{"compound": "K2ScTlCl6", "space_group": "R3", "system": "ordered R3 structure with 30% unlike-atom pairs", "method": "DFT-r2SCAN", "V/N [Å3/atom]": 31.1}
{"compound": "MnAu2In", "space_group": "Pmmm", "method": "MACE-MPA-0 (machine-learned potential)", "Debye temperature from elastic wave velocities [K]": 153.2}
{"compound": "α-yttrium pyrosilicate", "system": "uniaxial strain ∥ [001]: +1%", "method": "DFT-PBEsol", "E(ε) − E(0) [meV atom⁻¹]": 0.531, "uniaxial tensile stress (negative in compression) [GPa]": 1.428}
{"compound": "WRu4NiAl2", "space_group": "R-3m", "system": "ε_biax = -2.4% in the (10-10) plane", "method": "DFT-r2SCAN", "V/N [Å3/atom]": 13.1}
{"compound": "Hf3ZrIn2C2", "space_group": "P-3m1", "system": "ordered P-3m1 structure with 0% unlike-atom pairs", "method": "BEEF-vdW", "density of states within about 0.4 eV of the Fermi energy [states/eV per atom]": 0.306}
{"compound": "orthorhombic tridymite (SiO2)", "space_group": "C2221", "system": "+2.4% biaxial strain in the (010) plane", "method": "DSH", "calculated E_g^dir [eV]": 10.63, "measured": "unstrained SiO2 (P42/mnm): optical gap = 8.75 eV (single crystal, 290 K, optical absorption threshold)"}
{"compound": "W2RuPt", "space_group": "Pmmm", "method": "DFT-r2SCAN", "V/N [Å3/atom]": 15.1}
{"compound": "Al3B5N5As3", "space_group": "P3m1", "method": "OFR2", "density of states within about 0.4 eV of the Fermi energy [states/eV per atom]": 0.283}
{"compound": "IrPtNi3Al5", "space_group": "P4mm", "system": "ε_biax = +2.4% in the (001) plane", "method": "DFT-PBEsol", "density of states within about 0.2 eV of the Fermi energy [states/eV per atom]": 0.361, "E(ε) − E(0) [meV atom⁻¹]": 7.781, "average in-plane normal stress (+ tensile, − compressive) [GPa]": 3.933}
{"compound": "Hf3Cr2In3", "space_group": "Immm", "system": "nonmagnetic calculation", "method": "DFT-r2SCAN", "remark": "doubtful: it includes the strain energy of another functional's geometry", "E − E(FM start) [meV per Cr atom]": 580.3}
{"compound": "Ca6HfS8", "space_group": "Fm-3m", "system": "uniaxial strain ∥ [111]: +1.5%", "method": "DFT-HSE06", "calculated VBM–CBM gap [eV]": 3.28}
{"compound": "LiMnI4", "space_group": "P2/m", "method": "r2SCAN+rVV10", "density of states within about 0.2 eV of the Fermi energy [states/eV per atom]": 0.361, "spin polarization ratio near the Fermi energy [%]": 86.18, "maximum atom-resolved spin moment [Bohr magnetons]": 4.095}
{"compound": "In2AlP2As", "space_group": "P3m1", "system": "ε_biax = +0.8% in the (0001) plane", "method": "GFN1-xTB (tight binding)", "E(ε) − E(0) [meV atom⁻¹]": 1.088, "average in-plane normal stress (+ tensile, − compressive) [GPa]": 0.865}
{"compound": "Pt3AgCu2Al2", "space_group": "Pmmm", "method": "AM05", "density of states within about 0.2 eV of the Fermi energy [states/eV per atom]": 0.241}
{"compound": "Ba4SO3", "space_group": "P-43m", "method": "DFT-PBEsol", "ν_H": 0.447, "v_L (polycrystal) [km s⁻¹]": 3.404, "transverse acoustic velocity v_T in polycrystalline form [km s⁻¹]": 1.052, "Debye temperature from elastic wave velocities [K]": 116.9}
{"compound": "La3O", "space_group": "P6_322", "method": "DFT-r2SCAN", "remark": "without LO-TO splitting", "highest-frequency Γ mode without LO–TO splitting [cm⁻¹]": 256}
{"compound": "CN2OSe2", "space_group": "P212121", "system": "at 1 GPa", "method": "rev-vdW-DF2", "CBM effective mass [m0]": 1.29}
{"compound": "Ag2Al", "space_group": "Cmmm", "method": "LAK", "density of states within about 0.2 eV of the Fermi energy [states/eV per atom]": 0.243}
{"compound": "Sc5Fe4Pd", "space_group": "P4/mmm", "method": "DFT-PBEsol", "density of states within about 0.2 eV of the Fermi energy [states/eV per atom]": 0.995, "spin polarization ratio near the Fermi energy [%]": -58.76, "maximum atom-resolved spin moment [Bohr magnetons]": 1.413}
{"compound": "spinel magnesium scandium sulfide", "system": "uniaxial strain ∥ [001]: +3%", "method": "DFT-PBEsol", "E(ε) − E(0) [meV atom⁻¹]": 2.643, "uniaxial tensile stress (negative in compression) [GPa]": 1.475}
{"compound": "PbNiC2O6", "space_group": "R-3m", "method": "DFT-HSE06", "calculated VBM–CBM gap [eV]": 4.32}
{"compound": "Zr2Sn2FeCo", "space_group": "P42_12", "method": "PET-OMat-S (machine-learned potential)", "formation energy [eV atom⁻¹]": -0.37}
{"compound": "CO2", "space_group": "Pbcn", "system": "at 4 GPa", "method": "rVV10", "minimum optical phonon frequency ω_min at the Γ point (imaginary modes negative) [cm⁻¹]": -39.99}
{"compound": "Cu2HgSnSeS2Te", "space_group": "Cm", "method": "DFT-PBEsol", "density of states within about 0.2 eV of the Fermi energy [states/eV per atom]": 0.082, "shear modulus (VRH average) [GPa]": 21.26, "Hill-averaged Young's modulus [GPa]": 57.41, "ν_H": 0.350, "v_L (polycrystal) [km s⁻¹]": 3.829, "transverse acoustic velocity v_T in polycrystalline form [km s⁻¹]": 1.838}
{"compound": "Ga4B3As7", "space_group": "R3", "method": "MS0", "hole effective mass (harmonic mean over directions) [m0]": 0.209}
{"compound": "Ag3Ge", "space_group": "Pmmn", "method": "PET-MAD-S 1.6 (machine-learned potential)", "V/N [Å3/atom]": 17.3}
{"compound": "Ti2Se3", "space_group": "R-3m", "method": "r2SCAN+rVV10", "V/N [Å3/atom]": 20.5}
{"compound": "Li2SrGeSe4", "space_group": "I-42m", "method": "evGW@r2SCAN", "calculated VBM–CBM gap [eV]": 3.07}
{"compound": "Ca2ScBiSn2O9", "space_group": "Cmmm", "method": "OFR2", "remark": "doubtful", "hole effective mass (harmonic mean over directions) [m0]": 1.317}
{"compound": "hafnium monoxide (HfO)", "space_group": "P-62m", "system": "uniaxial strain ∥ [11-20]: -1%", "method": "DFT-HSE06", "remark": "doubtful", "calculated E_g^dir [eV]": 0.494}
{"compound": "cesium uranate (Cs2UO4)", "space_group": "Cmmm", "system": "uniaxial strain ∥ [100]: +3%", "method": "DFT-HSE06", "V/N [Å3/atom]": 27.2}
{"compound": "InGaAlSb3", "space_group": "P1", "system": "Cm order", "method": "DFT-PBEsol", "remark": "doubtful: the cells may differ in a second way, such as a distortion that only some of them made, so their differences needn't come from the stated change", "density of states within about 0.4 eV of the Fermi energy [states/eV per atom]": 0.466, "configurational energy (I4mm ordering taken as zero) [meV atom⁻¹]": 0.743}